At the MACE-MPA-0 (machine-learned potential) level, CdHgSSe (P3m1) shows a bulk modulus of 43 GPa. At the PBE+D3(BJ) level, AlB2N2P (Cm) (+0.5% biaxial strain in the (001) plane) shows a calculated smallest direct gap of 1.220 eV. In experiments on NaBr (NaCl structure, Fm-3m), the density is 3.2 g/cm³. At the PBE level, NaBr (Pm-3m) shows a lattice constant a of 3.733 Å, a density of 3.285 g/cm³, a mean distance to the nearest neighbour of 3.233 Å and a shortest distance from Na to another atom of 3.233 Å. According to PBEsol, Sn4SSe2Te (Pmm2) ((001)-plane biaxial strain: -2%) has a longest distance from Sn to its first shell of neighbours of 3.204 Å and a strain normal to the (001) plane of 1.515 %. When CaCd2P2 (P-3m1) at ambient pressure is measured, the volume is 22.28 Å³/atom (diffraction). At the PBEsol level, CaCd2P2 (P-3m1) (at 1.5 GPa) shows a volume of 21.2 Å³/atom. At the MACE-MPA-0 (machine-learned potential) level, SrAl2ZrO6 (I-42m) (remark: without LO-TO splitting) shows a top optical phonon of 731 cm-1. According to MACE-MPA-0 (machine-learned potential), MoMnZnAl9 (P-6m2) has an energy of formation of -0.02 eV/atom. According to LAK, TaN (P-62m) (+1.6% axial strain in the [0001] direction) has a density of states within about 0.2 eV of the Fermi level of 0.075 states/eV per atom.